Calculated properties

Calculations on monoclinic Bi3CeS6 (P2_1/m, monoclinic) with r2SCAN+rVV10 (remark: the magnetic order is undecided) yield a maximum on-site magnetic moment of 0.98 μB and a Js of 0.00 T.
Calculations on cubic CoIrV6 (Pm-3, cubic) with r2SCAN yield a maximum on-site magnetic moment of 0.78 μB, a Js of 0.00 T, a magnitude of the spin polarization at the Fermi level of 0.00 % and an energetic preference for ferromagnetism over the lowest-lying alternative ordering of -5 meV per magnetic atom.
With r2SCAN+rVV10, we obtain for CaLa12Ni6 (Im-3) a maximum on-site magnetic moment of 0.20 μB, a Js of 0.04 T and a magnitude of the spin polarization at the Fermi level of 4 %.
Calculations on Ba6AgP2 (P-31m) with r2SCAN (remark: the magnetic order is undecided) yield a maximum on-site magnetic moment of 0.06 μB, a Js of 0.02 T and a magnitude of the spin polarization at the Fermi level of 59 %.
Calculations on triclinic NbO32Zr15 (P1, triclinic) with r2SCAN (remark: the magnetic order is undecided) yield a maximum on-site magnetic moment of 0.44 μB, a Js of 0.02 T and an energetic preference for ferromagnetism over the lowest-lying alternative ordering of 0.0 meV per magnetic atom.
Calculations on orthorhombic CuGdZn2 (Cmcm, orthorhombic) with r2SCAN+rVV10 yield a maximum on-site magnetic moment of 7.11 μB, a Js of 1.27 T, a magnitude of the spin polarization at the Fermi level of 18 % and an energetic preference for ferromagnetism over the lowest-lying alternative ordering of 21 meV per magnetic atom.
When B2Gd3Ni7 (P63/mmc) is measured, the saturation moment per atom is 1.74 μB (4.2 K, at 7 T). Calculations on hexagonal B2Gd3Ni7 (P6_3/mmc, hexagonal) with r2SCAN (remark: the magnetic order is undecided) yield a maximum on-site magnetic moment of 7.12 μB, a Js of 0.53 T, a magnitude of the spin polarization at the Fermi level of 9 % and an energetic preference for ferromagnetism over the lowest-lying alternative ordering of -4 meV per magnetic atom.
With r2SCAN, we obtain for hexagonal GeMnTa (P-62m, hexagonal) (remark: the magnetic order is undecided) a maximum on-site magnetic moment of 3.02 μB, a Js of 0.21 T, a magnitude of the spin polarization at the Fermi level of 22 % and an energetic preference for ferromagnetism over the lowest-lying alternative ordering of -71 meV per magnetic atom.
With r2SCAN+rVV10, we obtain for tetragonal C2PdU2 (I4/mmm, tetragonal) (remark: the magnetic order is undecided) a maximum on-site magnetic moment of 1.33 μB, a Js of 0.50 T, a magnitude of the spin polarization at the Fermi level of 44 % and an energetic preference for ferromagnetism over the lowest-lying alternative ordering of 0.0 meV per magnetic atom.
With r2SCAN, we obtain for triclinic Cd16FeN32Si15 (P1, triclinic) (remark: the magnetic order is undecided) a maximum on-site magnetic moment of 3.00 μB, a Js of 0.06 T and an energetic preference for ferromagnetism over the lowest-lying alternative ordering of 1 meV per magnetic atom.
Measurements on Ba2MnMoO6 (Fm-3m) find an ordered moment of 4.04 μB (cubic rock-salt-ordered double perovskite, powder, for Mn, neutron diffraction). Calculations on double perovskite Ba2MnMoO6 (Fm-3m, cubic) with HSE06 yield a maximum on-site magnetic moment of 4.23 μB, a Js of 0.00 T and an energetic preference for ferromagnetism over the lowest-lying alternative ordering of -11 meV per magnetic atom.
Calculations on La2Ga2Si (Cmcm) with r2SCAN+rVV10 (remark: the magnetic order is undecided) yield a maximum on-site magnetic moment of 0.17 μB, a Js of 0.05 T, a magnitude of the spin polarization at the Fermi level of 17 % and an energetic preference for ferromagnetism over the lowest-lying alternative ordering of 1 meV per magnetic atom.
Calculations on triclinic BeCu8Nb4O32Sr8Y3 (P1, triclinic) with r2SCAN+U (remark: the magnetic order is undecided) yield a maximum on-site magnetic moment of 0.61 μB, a Js of 0.02 T and an energetic preference for ferromagnetism over the lowest-lying alternative ordering of -71 meV per magnetic atom.
Calculations on U3Co2Si7 (Cmmm) with r2SCAN yield a maximum on-site magnetic moment of 2.16 μB, a Js of 0.00 T, a magnitude of the spin polarization at the Fermi level of 0.00 % and an energetic preference for ferromagnetism over the lowest-lying alternative ordering of -47 meV per magnetic atom.
Calculations on monoclinic FeNaNdO6W (P2_1, monoclinic) with r2SCAN+U (remark: 4f moments left out) yield a maximum on-site magnetic moment of 3.42 μB, a Js of 0.00 T and an energetic preference for ferromagnetism over the lowest-lying alternative ordering of -5 meV per magnetic atom.
Calculations on cubic F5Nb2 (Im-3m, cubic) with r2SCAN+rVV10 yield a maximum on-site magnetic moment of 0.06 μB.
Calculations on orthorhombic Sm5Tl2 (Ibam, orthorhombic) with r2SCAN (remark: 4f moments left out; the magnetic order is undecided) yield a maximum on-site magnetic moment of 0.23 μB, a Js of 0.08 T, a magnitude of the spin polarization at the Fermi level of 35 % and an energetic preference for ferromagnetism over the lowest-lying alternative ordering of 0.0 meV per magnetic atom.
With r2SCAN+rVV10, we obtain for hexagonal Fe3GeTa2 (P6_3/mmc, hexagonal) a maximum on-site magnetic moment of 2.24 μB, a Js of 0.00 T, a magnitude of the spin polarization at the Fermi level of 0.00 % and an energetic preference for ferromagnetism over the lowest-lying alternative ordering of -16 meV per magnetic atom.
With r2SCAN, we obtain for Fe6AlGe (P4/mmm) a maximum on-site magnetic moment of 2.70 μB, a Js of 1.80 T, a magnitude of the spin polarization at the Fermi level of 34 % and an energetic preference for ferromagnetism over the lowest-lying alternative ordering of 47 meV per magnetic atom.
Calculations on GaCrSe3 (Pnma) with r2SCAN yield a maximum on-site magnetic moment of 2.94 μB, a Js of 0.00 T and an energetic preference for ferromagnetism over the lowest-lying alternative ordering of -3 meV per magnetic atom.
With r2SCAN, we obtain for Sc4HfCN4 (R-3m) (remark: the magnetic order is undecided) a maximum on-site magnetic moment of 0.10 μB, a Js of 0.01 T, a magnitude of the spin polarization at the Fermi level of 31 % and an energetic preference for ferromagnetism over the lowest-lying alternative ordering of 0.5 meV per magnetic atom.
Calculations on hexagonal Lu2Se (P6_3/mmc, hexagonal) with r2SCAN yield a maximum on-site magnetic moment of 0.20 μB, a Js of 0.19 T, a magnitude of the spin polarization at the Fermi level of 53 % and an energetic preference for ferromagnetism over the lowest-lying alternative ordering of 6 meV per magnetic atom.
With r2SCAN, we obtain for HfZrCoAs (P21/m) a maximum on-site magnetic moment of 0.89 μB, a Js of 0.00 T, a magnitude of the spin polarization at the Fermi level of 0.00 % and an energetic preference for ferromagnetism over the lowest-lying alternative ordering of -16 meV per magnetic atom.
Calculations on trigonal Br2Eu2P (P-3m1, trigonal) with r2SCAN+rVV10 (remark: the magnetic order is undecided) yield a maximum on-site magnetic moment of 6.56 μB, a Js of 1.00 T, a magnitude of the spin polarization at the Fermi level of 100 % and an energetic preference for ferromagnetism over the lowest-lying alternative ordering of 0.0 meV per magnetic atom.